Simulation summary

Within TASK, a neutral francium monovacancy (VFr) in cubic FrMnF3 (space group Pm-3m, #221) (supercell size: 30 atoms) (remark: doubtful) is found to have a net spin magnetic moment per cell of 0.024 μ_B and a largest local magnetic moment (spin contribution) of 4.702 μ_B. Within r2SCAN+rVV10, an ultrathin sheet of orthorhombic CaSn2S5 (space group Pmmn, #59) (1 monolayer) is found to have an electron affinity of 4.81 eV. orthorhombic PtNi5Al6 (space group Pmmm, #47) was studied in optB86b-vdW, where its near-Fermi-level density of states (DOS, window half-width ≈ 0.4 eV) equals 0.419 states/eV per atom. Within r2SCAN, a neutral P vacancy (site 2 of 3) in In6Al2N5P3 (space group Cm) (32-atom cell, from the pure elements) is found to have an E_form of 1.42 eV. Within HSE12s, the (11-20) surface of MgCuAs (space group P3m1) (6.2 Å film) is found to have an electron affinity of 4.42 eV. Vanadium incorporated on the chromium sublattice in monoclinic Cu2CoCrO4 (space group C2/m, #12) (1 out of 4) was studied in r2SCAN+rVV10, where its net spin magnetic moment per cell equals 3 μ_B and its largest local magnetic moment (spin contribution) equals 2.508 μ_B. A neutral carbon monovacancy (VC) (site 1 of 3) in rhombohedral Hf4TaC5 (space group R-3m, #166) (supercell size: 30 atoms, reference: pure elements) was studied in PBEsol (remark: doubtful), where its E_form equals 1.32 eV. orthorhombic Ti5Sn (space group Cmmm, #65) was studied in r2SCAN, where its ΔE_f equals -0.21 eV per atom. Within r2SCAN+D3(BJ)-ATM, tetragonal Sc5In2Al (space group I4/mmm, #139) is found to have a near-Fermi-level density of states (DOS, window half-width ≈ 0.2 eV) of 1.088 states/eV per atom. Nitrogen incorporated on the oxygen sublattice (NO) (site 2 of 2) in a sheet of MoO2Cl2 (12.5% N-doped) was studied in HSE12s, where its calculated largest energy gap near the Fermi level equals 1.816 eV, its calculated HOMO-LUMO gap equals 1.461 eV, its net spin magnetic moment per cell equals 1 μ_B and its largest local magnetic moment (spin contribution) equals 0.430 μ_B. Within r2SCAN+SOC, tetragonal NbZnGa (space group P4/nmm, #129) is found to have a near-Fermi-level density of states (DOS, window half-width ≈ 0.2 eV) of 0.210 states/eV per atom. A (101) film of PtIn2 (about 11 Å thick, with Al for the outermost In) was studied in HSE12, where its calculated band gap equals 0.00 eV. Within r2SCAN, a (10-10)-oriented hexagonal Ca3STe2 surface (space group P6_3/mmc, #194) (11.0-Å-thick slab) (remark: doubtful: the cells may differ in a second way, such as a distortion that only some of them made, so their differences needn't come from the stated change) is found to have a calculated minimum direct band gap of 0.713 eV. Within HSE12s, the (10-11) surface of Ag4In (space group R-3m) (7.7 Å film) is found to have a near-Fermi-level density of states (DOS, window half-width ≈ 0.2 eV) of 0.300 states/eV per atom. Ruthenium incorporated on the molybdenum sublattice (RuMo) in monoclinic MoB (space group C2/c, #15) (1 out of 14) was studied in r2SCAN, where its near-Fermi-level density of states (DOS, window half-width ≈ 0.4 eV) equals 0.421 states/eV per atom. Within LDA, a (100)-oriented orthorhombic InAu2Sb surface (space group Pmmn, #59) (4.4-Å-thick slab) is found to have an electron work function of 4.49 eV. Within SevenNet-0 (machine-learned potential), lead incorporated on the antimony sublattice (PbSb) in rhombohedral Y8Sb3PTe4 (space group R-3m, #166) (1 out of 6) is found to have a substitution energy E_sub of 1.24 eV. Cr4InAlC2 (space group P-6m2) was studied in HSE06, where its calculated band gap equals 0.00 eV. Within PBEsol, a (10-10)-oriented rhombohedral CdHgS2 surface (space group R-3m, #166) (7.1-Å-thick slab) is found to have a calculated band gap of 0.33 eV. Within HSE06, the (101) surface of Pt5Zn4Ga (space group P4/mmm) (11.2 Å film) (remark: doubtful: it includes the strain energy of another functional's geometry) is found to have a surface energy σ of 1.69 J/m2. Within HSE03, boron incorporated on the carbon sublattice (BC) (5-fold site) in rhombohedral Ti2Al2Hf2C5 (space group R-3m, #166) (1 out of 15) is found to have a near-Fermi-level density of states (DOS, window half-width ≈ 0.4 eV) of 0.151 states/eV per atom. Within PBEsol, a neutral phosphorus monovacancy (VP) (site 1 of 5) in orthorhombic In3Ga5P5As3 (space group Pmm2, #25) (supercell size: 32 atoms) (remark: doubtful) is found to have a net spin magnetic moment per cell of 0.411 μ_B and a largest local magnetic moment (spin contribution) of 0.031 μ_B. Within r2SCAN+D3(BJ), a (11-20)-oriented trigonal CsNaPH surface (space group P3m1, #156) (5.1-Å-thick slab) is found to have a calculated band gap of 0.61 eV. A neutral lanthanum monovacancy (VLa) (20-fold site) in rhombohedral La3Ag2Al7 (space group R-3m, #166) (supercell size: 48 atoms) was studied in HSEsol, where its near-Fermi-level density of states (DOS, window half-width ≈ 0.4 eV) equals 0.365 states/eV per atom. Within SevenNet-l3i5 (machine-learned potential), cadmium incorporated on the bismuth sublattice (CdBi) in rhombohedral GeBi2Te4 (space group R-3m, #166) (1 out of 8) (remark: doubtful: it includes the strain energy of another functional's geometry) is found to have a substitution energy E_sub of 0.08 eV. Within BEEF-vdW, Ca8CuNi3 (space group Pm) (remark: doubtful: it includes the strain energy of another functional's geometry) is found to have a ΔE_f of -0.13 eV per atom. Within r2SCAN+rVV10, tetragonal SrScAs (space group P4/nmm, #129) is found to have a near-Fermi-level density of states (DOS, window half-width ≈ 0.4 eV) of 0.787 states/eV per atom. Within LDA, alpha-TiCl3 is found to have a cell volume per atom of 20.5 Å^3/atom. In experiments on it, the volume is 24.04 Å³/atom (diffraction). Within OFR2, Cd substituting for Au in Ca2Pd3AuSi4 (space group P-4m2) (1 in 4) is found to have a near-Fermi-level density of states (DOS, window half-width ≈ 0.4 eV) of 0.454 states/eV per atom. Hf substituting for Cu in stannite Cu2HgSnSe4 (space group I-42m) (1 in 8) was studied in PET-OMat-S (machine-learned potential), where its substitution energy E_sub equals -0.64 eV. Within HSE12s, ScPd6Sn2 (space group P-62m) is found to have a calculated band gap of 0.00 eV. Within r2SCAN, a neutral nitrogen monovacancy (VN) in a sheet of CuC3NH4I (supercell size: 40 atoms) is found to have a height difference Δz between the highest and lowest atoms of 5.357 angstrom, an average outward displacement of the defect's nearest neighbors of -0.281 angstrom and a max. displacement of host atoms of 1.369 angstrom.